Within r2SCAN+rVV10, tetragonal IrLa2Ru(100) surface (space group I4/mmm) is found to have a surface energy γ of 1.00 J m⁻².

Within rev-vdW-DF2, SrCd2Br6 (space group C2/m) is found to have an enthalpy of formation of -1.28 eV/atom.

Within r²SCAN, LaNi4Cd (space group Pmma) is found to have an enthalpy of formation of -0.21 eV/atom.

ThCr2Si2-type As2BaPd2(112) surface (space group I4/mmm) was studied in r²SCAN, where its work function Φ equals 3.52 eV.

Within r²SCAN, hexagonal AgNTi2 (space group P63/mmc) is found to have a magnetization M of 0.00 μ_B/atom.

Si: the Si(001) surface with 4 Cl and 2 Si added, structure 7795db was studied in our DFT code (PBEsol), where its energy difference ΔE with respect to the starting configuration equals -1.93 eV.

Within VASP (PBE, initial state), a surface of H2N–Si–NH–Si–Br dimers at an applied strain of +1.5% is found to have a Si 2p chemical shift for the right-hand atom of 0.89 eV.

The (0001) surface of ReIrCd2B2 (space group P-3m1) was studied in r2SCAN+rVV10, where its work function Φ equals 4.04 eV.

Within r2SCAN+rVV10, KAgThCl6 (space group P-3) is found to have a cell volume per atom of 24.5 Å³/atom.

Within r²SCAN, B2 RuSc (space group Pm-3m) is found to have an enthalpy of formation of -0.56 eV/atom. As measured, it has a formation enthalpy of -89 kJ/mol (powder, direct synthesis calorimetry).

orthorhombic AsCaNa (space group Pnma) was studied in HSE06, where its theoretical direct band gap equals 1.85 eV.

YScGe2 (space group Pmmn) was studied in r²SCAN, where its magnetization M equals 0.00 μ_B/atom.

rhombohedral Ca2H2S3 (space group R-3m) was studied in PBEsol, where its mass per unit volume equals 2.18 g/cc.

Within the study of doping limits (r2SCAN, against HSE06's band edges), rock-salt silver bromide is found to have an E_CBM − E_pin for n-type doping of 0.80 eV.

Within BEEF-vdW, tetragonal Al8Co7 (space group P4/m) (remark: the magnetic order is undecided) is found to have a magnetization M of 0.00 μ_B/atom.

tetragonal Li4O5U (space group I4/m) was studied in HSE06, where its theoretical direct band gap equals 4.10 eV.

rhombohedral HgO2Sr (space group R-3m) was studied in the study of doping limits (r2SCAN, against HSE06's band edges), where its lowest Fermi level attainable by p-type doping, referenced to the VBM equals -0.07 eV and its E_CBM − E_pin for n-type doping equals 0.21 eV.

Within HSE06, orthorhombic InP3Sr3 (space group Pnma) is found to have a theoretical energy gap of 1.44 eV.

Within r²SCAN, trigonal Cu5S9Zn6 (space group P3m1) is found to have an enthalpy of formation of -0.67 eV/atom.

Within TASK, orthorhombic Cl4Li2Mg (space group Cmmm) is found to have a theoretical E_g^dir − E_g (TASK) of 0.00 eV.

hexagonal Br2FY (space group P63/mmc) was studied in HSE06, where its theoretical energy gap equals 4.95 eV.

Within r²SCAN, orthorhombic Hf3P2(201) surface (space group Pnma) is found to have a work function Φ of 3.76 eV.

Within r2SCAN+rVV10, against HSE06's band edges, a Cl monovacancy (VCl) in monoclinic Cl5Mg4P (space group C2/m) is found to have a donor ionization energy of 1.08 eV, an acceptor energy level E_A measured from the top of the valence band of 1.84 eV and a trap depth of the deepest defect level, relative to the nearest band edge of 1.08 eV.

orthorhombic K3P3W (space group Cmce) was studied in r2SCAN+rVV10, where its enthalpy of formation equals -0.43 eV/atom.